First-principles data

Task: estimate the r2SCAN+rVV10 result for the neutral H interstitial in Ca2PbI6 in No. 162 (27-site supercell).
Answer: total spin moment ms of the cell 1 μB and largest local spin magnetic moment μ_spin 0.496 μB

Task: estimate the DFT (LDA) result for Ca3Mg2In3 in No. 71 (remark: doubtful: it includes the strain energy of another functional's geometry).
Answer: ΔEf -0.40 eV per atom

Q: What does WC give for Cs2Ga2P2O in C2/m?
A: The cell volume per atom is 24.3 Å3/atom.

Task: estimate the DFT-PBEsol result for Ta4FeZn in No. 124.
Answer: D(E) averaged from about 0.4 eV below to about 0.4 eV above EF 1.068 states/eV per atom, shear modulus (VRH average) 80.28 GPa, E_Hill 212.8 GPa, C11 306.5 GPa, C12 152.2 GPa and C13 150.8 GPa

Task: estimate the DFT-HSE06 result for Ge substituting for Si in Hf3C2Si in P63/mmc (12.5% Ge).
Answer: D(E) averaged from about 0.4 eV below to about 0.4 eV above EF 0.237 states/eV per atom

Q: What does DFT-PBEsol give for BaFe2Se4 in No. 87 (remark: not the ground state; doubtful)?
A: The cell volume per atom is 22.1 Å3/atom.

Experimentally, Mn2CoGa (F-43m) has a saturation moment per atom of 0.495 μB (polycrystal, 5 K, SQUID).
Task: estimate the DFT-HSE06 result for inverse Heusler Mn2CoGa in No. 216 (remark: doubtful: the run may have ended in a false, metastable or unconverged electronic or spin state).
Answer: net magnetic moment μ 2.00 μB per atom

Q: What does DFT-r2SCAN give for Ga substituting for Ge in VWGeSi3 in P4mm (1 in 4)?
A: The lattice constant a is 3.194 Å, the lattice parameter c is 7.902 Å, the average bond length at the dopant site (10 nearest neighbors) is 2.659 Å and the volume change per atom is 0.113 %.